| Crystal | Symmetry | System | Functional | Remark | Volume per atom [Å3/atom] | measured |
|---|---|---|---|---|---|---|
| InVO4 | F-43m | - | LAK | - | 27.1 | InVO4 (Cmcm): volume = 13.53 Å³/atom (diffraction) |
| triclinic Y₄SeS₅ | P1̄ | - | DFT (PBEsol) | - | 25.6 | - |
| tetragonal BeAu₂SiTe₄ | I4̄ | - | r2SCAN meta-GGA | - | 27.5 | - |
| tetragonal CuHg₂AlSe₄ | I4̄ | - | SevenNet-l3i5 (machine-learned potential) | - | 26.2 | - |
| hexagonal Sc₆CuP₂ | P6̄2m | - | N12 | doubtful | 18.0 | - |
| InGaAlAs3 | P3m1 | - | N12 | - | 24.2 | - |
| CuRh2Pt | I4/mmm | - | r2SCAN+SOC | - | 13.6 | - |
| InAl2NAs2 | I-4m2 | - | SevenNet-0 (machine-learned potential) | - | 19.4 | - |
| orthorhombic SrMg | Pmma | - | HSEsol | - | 36.2 | - |
| cubic RhAuCu₄ | F4̄3m | - | MS-B86bl | - | 12.7 | - |
| Pb2SiGe2 | Cm | - | BEEF-vdW | - | 30.7 | - |
| In3P2As | Pmm2 | - | GFN1-xTB (tight binding) | - | 27.0 | - |
| Cd2ZrN2 | P-3m1 | - | DFT (PBEsol) | - | 14.5 | - |
| FeBe3 | P4/mmm | +1.6% uniaxial strain along [110] | DFT (PBEsol) | not the ground state | 8.3 | - |
| tetragonal TiTe (titanium monotelluride) | I4₁md | - | rev-vdW-DF2 | - | 21.0 | TiTe (P63/mmc): volume = 20.34 Å³/atom (diffraction) |
| tetragonal YPt₃P | I4mm | - | DFT (PBEsol) | - | 17.0 | - |
| tetragonal KCdPO₄ | I4̄ | - | MACE-MPA-0+D3(BJ) (machine-learned potential) | - | 18.2 | - |
| FrAu2CuS2 | C2/m | - | r2SCAN meta-GGA | - | 30.1 | - |
| tetragonal SrMg₂Zn₂ | I4/mmm | - | PET-MAD-S 1.6 (machine-learned potential) | - | 23.9 | - |
| trigonal In₃SbTe₂ (IST) | P3̄m1 | - | DFT (PBEsol) | - | 28.5 | - |
| PbS2 | Pnnm | - | r2SCAN meta-GGA | - | 28.1 | - |
| CdAg5 | F-43m | - | DFT (PBEsol) | - | 18.3 | - |
| monoclinic Y₂Sc₂Se₃S | Pm | -1% (001) biaxial strain | DFT-LDA | - | 20.1 | - |
| orthorhombic LaSeO | Cmce | - | DFT (PBEsol) | - | 20.3 | - |
| monoclinic Zr₂CoNi | P2₁/m | pressurized to 4 GPa | PET-OMAD-S (machine-learned potential) | - | 15.5 | - |
| orthorhombic MgCd₂S₃ | Immm | - | DFT (PBEsol) | - | 19.0 | - |
| monoclinic InGa₃Al₂Sb₆ | Cm | - | r2SCAN meta-GGA | - | 30.1 | - |
| trigonal Zr₂PdAu₃Al₂ | P3m1 | - | DFT (PBEsol) | - | 17.8 | - |
| CsLiAg2Br4 | I222 | - | PBE0 | - | 34.1 | - |
| cubic Sr₂ScRuO₆ | Fm3̄m | - | rSCAN | not the ground state | 12.7 | - |
| orthorhombic Si₂CSn | Fmm2 | - | DFT (PBEsol) | - | 18.5 | - |
| orthorhombic RuGa₂ | Fddd | pressurized to 4.5 GPa | HSE06 hybrid DFT | - | 13.6 | - |